DFT results

| Crystal | Space group | Case | Theory | Remark | Result | experimental value |
|---|---|---|---|---|---|---|
| K3LuTa2O8 | P-3m1 | - | GGA-PBEsol | - | mean atomic volume 17.1 Å3/atom | - |
| NbTa4 | I4/mmm | on the lattice of NbW4 | r²SCAN | - | average nearest-neighbor distance 2.761 Å; Ta-site bond length averaged over the 8 nearest neighbours 2.766 Å | - |
| HfPt4S10 | C2/m | - | r²SCAN+rVV10 | - | density 7.080 g/cm^3; average nearest-neighbor distance 2.404 Å; length of lattice vector a 21.07 Å; unit cell dimension b 3.562 Å; c 8.314 Å; β (conventional cell) 105.9 deg | - |
| ordered Cs0.5Rb1.5Se | P-4m2 | - | SevenNet-l3i5+D3(BJ) (machine-learned potential) | without LO-TO splitting | highest-frequency Γ mode without LO–TO splitting 106 cm⁻¹ | - |
| InGa5AlAs7 | R3m | - | r²SCAN | without LO-TO splitting | highest-frequency Γ mode without LO–TO splitting 379 cm⁻¹ | - |
| ZrAgAu | I4mm | - | PET-OMat-S (machine-learned potential) | - | mean atomic volume 19.1 Å3/atom | - |
| RaBe2AsP | Cmcm | - | r²SCAN | - | CBM effective mass 0.47 m_e | - |
| InGaP2 | Cm | - | MACE-MPA-0 (machine-learned potential) | without LO-TO splitting | highest-frequency Γ mode without LO–TO splitting 336 cm⁻¹ | InGaP2 (alloy, F-43m): highest zone-centre phonon = 372 cm⁻¹ (infrared transmission) |